With DFT-PBEsol, we obtain for BaPbS2 (Pm) a lowest optical-branch frequency at the BZ center (negative for an imaginary mode) of 49.08 cm^-1. With DFT-r2SCAN, we obtain for LiNbF6 (Fm-3m) a formation energy from the elements of -3.40 eV atom⁻¹. Calculations on CSi3 (P-6m2) (+1.5% biaxial strain in the (0001) plane) with MEAM (force field) yield an E(ε) − E(0) of 8.851 meV per atom and an average in-plane stress (tensile positive) of 6.110 GPa. Calculations on Li2BaP2 (I4/mmm) with DFT-r2SCAN yield a hole effective mass m_h* harmonically averaged over directions of 0.501 m_e. With N12, we obtain for Cd2Zn3S2Te3 (R3m) (+2.4% biaxial strain in the (0001) plane) a calculated VBM–CBM gap of 0.42 eV. With DFT-r2SCAN, we obtain for ScGe (P2_1/m) an average DOS within approximately ±0.4 eV of the Fermi level of 0.473 states/eV per atom. When BaSi2 (Pnma) is measured, a = 8.92, b = 6.75, c = 11.57 Å (diffraction, on the paper's own axes) and the density is 3.68 g/cm³ (orthorhombic BaSi2 type). With DFT-r2SCAN, we obtain for orthorhombic BaSi2 a lattice parameter a of 9.049 angstrom, a cell parameter along the b axis of 6.752 angstrom, a c of 11.60 angstrom, a ρ_calc of 3.627 g cm⁻³, a mean nearest-neighbor separation of 2.732 angstrom and a min. Si–1NN distance of 2.386 angstrom. Calculations on ScInAl2N4 (C2/m) (+1.6% biaxial strain in the (100) plane, other dimensions held) with mTASK yield a calculated E_g^dir of 3.132 eV.